At the DFT-PBE level, WMoGeSi3 [P4mm] (-1% biaxial strain in the (001) plane) shows a computed electronic band gap of 0.00 eV.
According to DFT (LDA), NbW2Si6 [C222] has a computed electronic band gap of 0.00 eV.
According to PBE+D3, rhombohedral ordered In0.5Ga0.5Te [R3m] has a computed electronic band gap of 0.16 eV.
According to HSE06@PBE, orthorhombic Li1 O6 Rb1 Ta2 [Amm2] has a computed electronic band gap of 4.28 eV.
According to HSE03, Pb3ZrTi2O9 [Pmm2] has a computed electronic band gap of 3.28 eV.
At the DFT-HSE06 level, tetragonal ZrOS [P4/nmm] shows a computed electronic band gap of 1.68 eV.
At the DFT-PBE level, Ta3VC4 [C2/m] (on the lattice of Ta3NbC4) shows a computed electronic band gap of 0.00 eV.
At the DFT-PBE level, Ruddlesden-Popper Sr2TiO4 [I4/mmm] shows a computed electronic band gap of 1.99 eV. As measured, Sr2TiO4 (I4/mmm) has a band gap of 3.25 eV (powder, photoelectrochemical photocurrent spectrum).
According to r²SCAN+D3(BJ), monoclinic O4 Ru1 [C2/c] (uniaxial ε_[001] = +1.6%, ε_⊥ = 0) has a computed electronic band gap of 2.60 eV.
At the HSE06@PBE level, TlAlO2 [Fd-3m] (on the lattice of CsAlO2) shows a computed electronic band gap of 3.49 eV.
According to DFT-PBEsol, monoclinic ordered W0.5Mo0.5N [C2/m] has a computed electronic band gap of 0.00 eV.
According to DFT-r2SCAN, δ-MoN [P6_3mc] (biaxially strained by +0.8% in the (0001) plane) has a computed electronic band gap of 0.00 eV. Measurements on unstrained MoN (hexagonal, ordered, P63mc) find a band gap of 0 eV (a metal, no gap).
At the DFT-r2SCAN level, C16 Zr2Ni [I4/mcm] (biaxially strained by +3% in the (001) plane) shows a computed electronic band gap of 0.00 eV. Experiment gives unstrained Zr2Ni (I4/mcm) a band gap of 0 eV (a metal, no gap).
According to revPBE+D3(BJ), lonsdaleite (C) [P63/mmc] has a computed electronic band gap of 3.90 eV. In the lab, C (diamond, Fd-3m) shows a band gap of 5.47 eV (300 K).
According to r²SCAN0, hexagonal Cl2 K1 P1 Pb2 [P-6m2] (at a pressure of 2 GPa) has a computed electronic band gap of 1.21 eV.
According to PBE0@PBE, orthorhombic Br2 K2 P2 Zn3 [Ima2] has a computed electronic band gap of 3.64 eV.
At the GLLB-SC level, HfZrSe4 [P21/m] shows a computed electronic band gap of 1.71 eV.
According to PBE+U, tetragonal Cd2 O6 Sc1 V1 [P4/mmm] has a computed electronic band gap of 0.00 eV.
According to DFT (LDA), orthorhombic Al1 O4 P1 [Pnma] has a computed electronic band gap of 5.68 eV. When Al1 O4 P1 (phase not stated) is measured, the optical gap is 8.1 eV.
At the HSE06@PBE level, monoclinic ordered GeS0.5Te0.5 [Cm] (uniaxially strained by -3% along [010]) shows a computed electronic band gap of 0.42 eV.
At the WC level, monoclinic As5 Ga6 P1 [Cm] shows a computed electronic band gap of 0.61 eV.
According to DFT-r2SCAN, rhombohedral Ga1 In1 Te3 [R32] has a computed electronic band gap of 0.00 eV.
At the PBE+D3 level, θ-Al2O3 [C2/m] shows a computed electronic band gap of 4.66 eV. In the lab, it shows a band gap of 7.4 eV (θ).
According to SCAN, orthorhombic O4 Ti1 W1 [Cmmm] has a computed electronic band gap of 0.00 eV.
According to HSE06@PBE, orthorhombic MgSiO3 perovskite (uniaxially strained by +1.5% along [100]) has a computed electronic band gap of 7.61 eV. In experiments on unstrained MgSiO3 (enstatite, Pbca), the band gap is 8.8 eV (300 K, normal-incidence specular reflectance).
According to DFT-r2SCAN, monoclinic Fe2 Mn1 Pt3 [P2/m] has a computed electronic band gap of 0.00 eV.
According to SCAN, A15 V3Pb [Pm-3n] (+1.6% uniaxial strain along [111], other dimensions held) has a computed electronic band gap of 0.00 eV. When unstrained V3Pb (A15, Pm-3n) is measured, the band gap is 0 eV (a metal, no gap).
According to DFT-HSE06, rhombohedral ordered AlP0.2As0.8 [R3m] has a computed electronic band gap of 2.07 eV.
At the GW (G0W0@PBE) level, NaCl-type CsI ((001)-plane biaxial strain: +3%, cell clamped out of plane) shows a computed electronic band gap of 5.87 eV. As measured, unstrained CsI (B2 (CsCl-type), Pm-3m) has a band gap of 6.3 eV.
At the DFT-HSE06 level, trigonal Se1 Te2 Zn3 [P3m1] shows a computed electronic band gap of 1.66 eV.
According to HSE06@PBE, rhombohedral Al2 Ga1 In1 O6 [R3] (uniaxial ε_[0001] = +1.6%, ε_⊥ = 0) has a computed electronic band gap of 4.46 eV.
At the WC level, a nanosheet of Ge1 Sc2 Te4 shows a computed electronic band gap of 0.00 eV.